Simulation summary

Within RPA@r2SCAN, MgSb2O6 [C2/m] is found to have an enthalpy of formation of -1.77 eV atom⁻¹. In experiments on MgSb2O6 (bystromite (tetragonal), P42/mnm), the formation enthalpy is -1743 kJ/mol (powder, 298.15 K, high-temperature oxide melt solution calorimetry).

TaGaOCl4 [C2] was studied in vdW-DF2, where its enthalpy of formation equals -1.84 eV atom⁻¹.

ordered AlP0.6As0.4 [R3m] was studied in PBEsol, where its enthalpy of formation equals -0.51 eV atom⁻¹.

In5AlP4Sb2 [P3m1] was studied in PET-OMat-S (machine-learned potential), where its enthalpy of formation equals -0.17 eV atom⁻¹.

LaMnCoP2 [I-4m2] was studied in HSE06, where its enthalpy of formation equals -0.62 eV atom⁻¹.

Au3In [Pm-3m] was studied in LDA, where its enthalpy of formation equals -0.12 eV atom⁻¹.

LuZr3 [P4/mmm] was studied in PET-OMat-S (machine-learned potential), where its enthalpy of formation equals 0.07 eV atom⁻¹.

Within PBEsol, Sn3PbGe8 [Cm] is found to have an enthalpy of formation of 0.09 eV atom⁻¹.

Sr4SnTe5 [I4/mmm] was studied in r2SCAN+SOC (remark: doubtful: it includes the strain energy of another functional's geometry), where its enthalpy of formation equals -1.66 eV atom⁻¹.

Within AM05, Sc2SiAl [Pmma] (remark: doubtful: it includes the strain energy of another functional's geometry) is found to have an enthalpy of formation of -0.53 eV atom⁻¹.

Within PBEsol, AgMg2GaSe4 [I-42m] is found to have an enthalpy of formation of -0.81 eV atom⁻¹.

Within PBEsol, SiC [P3m1] is found to have an enthalpy of formation of -0.27 eV atom⁻¹. Experimentally, SiC (phase not stated) has a formation enthalpy of -15 kcal/mol (298 K).

Within MS-PBEl, Ti4S3O3 [C2] (remark: doubtful: it includes the strain energy of another functional's geometry) is found to have an enthalpy of formation of -1.94 eV atom⁻¹.

CoPS [Pmn21] was studied in HSE06, where its enthalpy of formation equals -0.62 eV atom⁻¹.

KCaClBr2 [Cmcm] was studied in PBEsol, where its enthalpy of formation equals -2.16 eV atom⁻¹.

LaY2AlN [P4/mmm] was studied in r2SCAN, where its enthalpy of formation equals -1.00 eV atom⁻¹.

Within HSE06, Ta2V3Ge [R-3m] is found to have an enthalpy of formation of -0.34 eV atom⁻¹.

LiBaAs [P63/mmc] was studied in r2SCAN, where its enthalpy of formation equals -1.20 eV atom⁻¹.

Within r2SCAN+rVV10, MoGaOBr4 [C2] (remark: doubtful: it includes the strain energy of another functional's geometry) is found to have an enthalpy of formation of -1.11 eV atom⁻¹.

Mg4PtPdGe2 [P-6m2] was studied in r2SCAN+SOC, where its enthalpy of formation equals -0.52 eV atom⁻¹.

NiAgCu2 [P2/m] was studied in MS0 (remark: doubtful: it includes the strain energy of another functional's geometry), where its enthalpy of formation equals 0.19 eV atom⁻¹.

CdHg2ZnTe3S [Pm] was studied in MACE-MPA-0 (machine-learned potential), where its enthalpy of formation equals -0.32 eV atom⁻¹.

SrCaLi2Sn2 [P-3m1] was studied in LDA (remark: doubtful: it includes the strain energy of another functional's geometry), where its enthalpy of formation equals -0.58 eV atom⁻¹.

CdLaAuGa [F-43m] was studied in PET-OMat-S (machine-learned potential), where its enthalpy of formation equals -0.55 eV atom⁻¹.

Within r2SCAN+rVV10, AgSnGaF6 [P3] is found to have an enthalpy of formation of -2.36 eV atom⁻¹.

Within r2SCAN, CsCdTlCl6 [P312] is found to have an enthalpy of formation of -1.40 eV atom⁻¹.

MgZrAuAg [F-43m] was studied in HSE06 (remark: doubtful: it includes the strain energy of another functional's geometry), where its enthalpy of formation equals -0.39 eV atom⁻¹.

Within LDA, NaInSeTe [I212121] (remark: doubtful: it includes the strain energy of another functional's geometry) is found to have an enthalpy of formation of -0.63 eV atom⁻¹.

Within rVV10, ScBi3Se4Cl4 [Cm] is found to have an enthalpy of formation of -1.05 eV atom⁻¹.

Within PET-OMat-S (machine-learned potential), Sr2MgAu [R3m] is found to have an enthalpy of formation of -0.41 eV atom⁻¹.

Within MACE-MPA-0 (machine-learned potential), YCuGa5 [P4/mmm] is found to have an enthalpy of formation of -0.35 eV atom⁻¹.

Ta3CN2 [Cm] was studied in PBEsol, where its enthalpy of formation equals -1.01 eV atom⁻¹.